Calculations on Ag5PS4Cl2 (space group Amm2) with PBEsol yield a calculated widest gap near the Fermi level of 1.334 eV and a calculated gap between filled and empty levels of 1.334 eV. Experiment gives it a band gap of 2.71 eV (powder, UV-vis-NIR diffuse reflectance). With PBE, we obtain for the (0001) surface of Fe3Co2 intermetallic (space group R-3m, #166) (12.3 Å slab) a net moment of 2.29 μB/atom.